Calculated properties

[r2SCAN] rock-salt PbSe [Fm-3m]: volume per atom = 29.4 Å^3/atom; vs expt.: volume = 28.67 Å³/atom (298 K, diffraction)
[r2SCAN+D3(BJ)] trigonal ordered In0.25Ga0.75Se [P3m1]: volume per atom = 25.6 Å^3/atom
[LDA] tetragonal ZnBaAsF [P4/nmm]: volume per atom = 19.9 Å^3/atom
[PBE] NaFeNb2O6 [P4/mmm], at 2.5 GPa: volume per atom = 12.4 Å^3/atom
[PBEsol] trigonal GaIn2N3 [P3m1]: volume per atom = 14.1 Å^3/atom
[r2SCAN] tetragonal Sn2PbBaO6 [P4/mmm]: volume per atom = 13.8 Å^3/atom
[PBEsol] rhombohedral Cd2Cs2Br3Cl3 [R-3m]: volume per atom = 30.7 Å^3/atom
[MACE-MPA-0 (machine-learned potential)] hexagonal MoHfN2 [P-6m2], under 6 GPa: volume per atom = 10.8 Å^3/atom
[PET-OMat-S (machine-learned potential)] monoclinic ordered Ta1.5Nb0.5O5 [Pm], +0.5% [001] uniaxial strain: volume per atom = 14.2 Å^3/atom
[PBEsol] zinc-blende InP: volume per atom = 25.4 Å^3/atom; vs expt.: volume = 25.27 Å³/atom (diffraction)
[PBEsol] tetragonal CrZrN2 [P4/mmm]: volume per atom = 10.5 Å^3/atom
[PET-OMat-S+D3(BJ) (machine-learned potential)] monoclinic In6S2Se3Te4 [Cm]: volume per atom = 29.4 Å^3/atom